First-principles data

compound; symmetry; functional; remark; result; lab value
YScO3; Ibca; r²SCAN; -; "a-axis hole effective mass 2.4 mₑ; hole effective mass along c 3.9 mₑ; hole effective mass along b 6.4 mₑ"; -
Al2 In1 Pt9; P4/mmm; r²SCAN; -; "R(450 nm) 66 %; R(550 nm) 63 %; R(633 nm) 61 %; R(650 nm) 61 %"; -
Cu1 Pr1 Sn1; P6₃/mmc; r²SCAN; metallic, and in good metals electrons carry most of the heat; "ratio of bulk to shear moduli (K/G) 1.60; speed of sound (longitudinal) 4.29 km s⁻¹; speed of sound (transverse waves) 2.50 km s⁻¹; Debye-averaged speed of sound 2.78 km s⁻¹; Debye temperature (ΘD) 286 K; theoretical minimum κL 0.62 W/m·K"; -
Zr3Au2Zn4; C2/m; r²SCAN; -; "magnetisation μ0M 0.001 T; DOS spin polarization at EF 2 %"; -
Sr4Ga2Si5; P2/m; r²SCAN; -; mean imaginary part of the interband dielectric function from 800 to 2500 nm 21; -
Na2Cu2ZrS4; C2/m; r²SCAN; -; "modulus of the copper nuclear quadrupole coupling e²Qq/h 9.63 MHz; highest nuclear quadrupole resonance frequency of copper 4.91 MHz; Vzz(Zr) -3.13 ×10²¹ V/m²; quadrupole asymmetry parameter for zirconium 0.93; modulus of the zirconium nuclear quadrupole coupling e²Qq/h 13.3 MHz; highest nuclear quadrupole resonance frequency of zirconium 3.56 MHz"; -
Ag1 Mg3 Rh2; P4/mmm; r²SCAN; -; "optical dielectric constant (real part, 633 nm) -12; Im(ε) at 633 nm 14"; -
In1 La2 Pd3 Si4; P-4m2; r²SCAN; -; "optical dielectric constant (real part, 633 nm) 4.2; Im(ε) at 633 nm 16"; -
Au1 O6 Pm3; P-1; r²SCAN; -; "electron effective mass me* (6° off the b-axis) 0.86 mₑ; electron effective mass at 7° from the a axis 2.6 mₑ"; -
TlV4O10; P-1; HSE06; -; magnitude of the largest V magnetic moment within atomic spheres 0.63 μB; -
Ge1 S3 Sn1; P2₁/c; HSE06; -; "theoretical smallest direct gap 2.34 eV; theoretical energy gap including spin-orbit interaction 2.16 eV; theoretical minimum direct band gap with spin-orbit coupling 2.33 eV"; band gap = 2.23 eV
Mg2 Pt1 Rh1; P4/mmm; r²SCAN; -; theoretical energy gap 0.0 eV; -